SnCuIr2 (space group Fm-3m) by r²SCAN => reflectance (450 nm) 41 %, reflectance (550 nm) 52 %, reflectance (633 nm) 54 %, reflectance (650 nm) 54 %
IrV2Se6 (space group P-1) by r2SCAN+rVV10 => theoretical band gap 0.00 eV
C20H14Cl2 (space group P21/c) by r2SCAN+rVV10 => energy of formation -0.05 eV/atom
Zr4HfN4 (space group I4/m) by r²SCAN => elastic constant (C16) 3.6 GPa
OsRuTe4 (space group P2/m) by r²SCAN => electron density of states mass 1.5 m_e, effective density of conduction states at 300 K 4.5e+19 per cm³, distance to the next conduction band 0.15 eV, hole mass 0.47 m_e, hole density of states mass 0.74 m_e, effective density of valence states at 300 K 1.6e+19 per cm³
Zn4LaSr (space group Pmmm) by r²SCAN => mean Bader charge (Sr) 1.35 e, mean Bader charge (La) 1.40 e, mean Bader charge (Zn) -0.69 e
C10H15ClN4O2S (space group P-1) by r2SCAN+rVV10 => theoretical least direct gap 1.99 eV
NbCoTe5 (space group Cmcm) by r2SCAN+rVV10 => permittivity at 633 nm (ε1) 6.7, permittivity at 633 nm (ε2) 16
BiGa2Au2 (space group I4/mmm) by r²SCAN => energy of formation -0.08 eV/atom
SnMgTl2Cl6 (space group P21/c) by r2SCAN+rVV10 => energy of formation -1.51 eV/atom
AlZn3Au12 (space group P4/mmm) by r²SCAN => volume 16.7 Å³/atom
BiOSe (space group I4/mmm) by r²SCAN => theoretical least direct gap slope with log volume -0.65 eV, hydrostatic bulk modulus 76.7 GPa
SnLi (space group P2/m) by r²SCAN => electrons per atom (filled shells, Sn 5s) 1.6, band centre from the Fermi level (filled shells, Sn 5s) -7.13 eV, electrons per atom (filled shells, Sn 5p) 3.0, band centre from the Fermi level (filled shells, Sn 5p) -2.65 eV
Sb4As3 (space group R-3m) by r2SCAN+rVV10 => theoretical band gap with spin-orbit coupling 0.00 eV
In3Pt2Sc2Y (space group Amm2) by r²SCAN => states at the Fermi level per eV per atom of its element (Y 4d) 0.68, states at the Fermi level per eV per atom of its element (Sc 3d) 0.80, states at the Fermi level per eV per atom of its element (Pt 5d) 0.13, states at the Fermi level per eV per atom of its element (In 5s) 0.034, states at the Fermi level per eV per atom of its element (In 5p) 0.43
Ir2LaSi4 (space group Pnma) by r²SCAN => states at Fermi level with spin-orbit coupling 0.20 per eV per atom, cohesive energy with spin-orbit coupling 5.79 eV/atom
GaV6Si (space group Pm-3) by r2SCAN+SOC => spin magnetisation 0.26 T
GaAgSiS4 (space group I-4) by r²SCAN => shear modulus 19.9 GPa, Young's modulus 51.9 GPa, Poisson ratio 0.30, density 3.58 g/cm³, hydrostatic bulk modulus 43.5 GPa, universal anisotropy index 0.97
Sc4Se5S (space group C2/m) by r²SCAN => shear modulus 31.8 GPa, Young's modulus 79.2 GPa, Poisson ratio 0.24, density 4.23 g/cm³, hydrostatic bulk modulus 50.1 GPa, universal anisotropy index 0.40
Hg2Cl5 (space group C2/c) by r2SCAN+rVV10 => volume 28.2 Å³/atom
AlLiCs2P2 (space group Ibam) by r2SCAN+rVV10 shifted to the HSE06 gap => refractive index at long wavelengths 2.49, electronic permittivity 6.18, refractive index at 589 nm 2.71, birefringence at long wavelengths 0.088, birefringence at 589 nm 0.137, onset of direct absorption at 1 per μm 2.54 eV
SnNi2Ca (space group P63/mmc) by r²SCAN => resistivity times mean free path along worst axis 29.2 ×10⁻¹⁶ Ω m²
CuAg2GeSe4 (space group I-4) by r²SCAN => bulk modulus 60 GPa
C14H12MnNO3 (space group P-1) by r2SCAN+rVV10 shifted to the HSE06 gap => refractive index at 589 nm (at 13° from a) 1.87, refractive index at 589 nm (at 39° from b) 1.89, refractive index at 589 nm (at 36° from c) 2.01
WSn3Pb4O13 (space group R3m) by r²SCAN => electron density of states mass 0.35 m_e, effective density of conduction states at 300 K 5.1e+18 per cm³, distance to the next conduction band 0.99 eV, hole mass 2.8 m_e, hole density of states mass 11 m_e, effective density of valence states at 300 K 8.7e+20 per cm³
LiBeN (space group P21/c) by r²SCAN => elastic constant (C11) 150 GPa, elastic constant (C12) 68.2 GPa, elastic constant (C13) 92.7 GPa, elastic constant (C22) 162 GPa, elastic constant (C23) 44.8 GPa, elastic constant (C33) 250 GPa
Zn2AgBa2 (space group C2/m) by r²SCAN => unscreened plasma energy of free electrons 2.68 eV, least unscreened plasma energy over polarisations 2.19 eV, lowest plasmon 7.41 eV, plasmonic quality −ε1/ε2 at 633 nm 1.1, sunlight absorbed by an opaque piece 34 %, daylight through a 10 nm film 45 %
Ca2MgAu3Ge4 (space group P-4m2) by r²SCAN => states at Fermi level with spin-orbit coupling 0.30 per eV per atom
WMnO4 (space group C2/c) by r2SCAN+U+rVV10 => electron density of states mass 1.6 m_e, effective density of conduction states at 300 K 5.3e+19 per cm³, distance to the next conduction band of its spin 0.40 eV, hole mass 4.6 m_e, hole density of states mass 5.3 m_e, effective density of valence states at 300 K 3.1e+20 per cm³
C4H12GaNO (space group P21/c) by r2SCAN+rVV10 => electrons per atom (filled shells, N 2p) 2.9, band centre from the valence band top (filled shells, N 2p) -5.45 eV, electrons per atom (filled shells, H 1s) 0.7, band centre from the valence band top (filled shells, H 1s) -5.62 eV, electrons per atom (filled shells, Ga 4s) 0.8, band centre from the valence band top (filled shells, Ga 4s) -5.76 eV
LaGeTeO6 (space group P312) by r²SCAN => shear modulus 48.8 GPa, Young's modulus 131 GPa, Poisson ratio 0.35, density 5.85 g/cm³, hydrostatic bulk modulus 137 GPa, universal anisotropy index 0.80
Sm4Pd10In21 (space group C2/m) by r²SCAN => volume 21.2 Å³/atom; vs experimental value: volume = 20.70 Å³/atom (diffraction)